Benchmark for C4H8N6O2 (P21/c)

Volume. Measurements give 8.93 Å³/atom (295 K, diffraction) and 8.23 Å³/atom (293 K, diffraction). Calculations give 8.3 Å³/atom with r2SCAN+rVV10.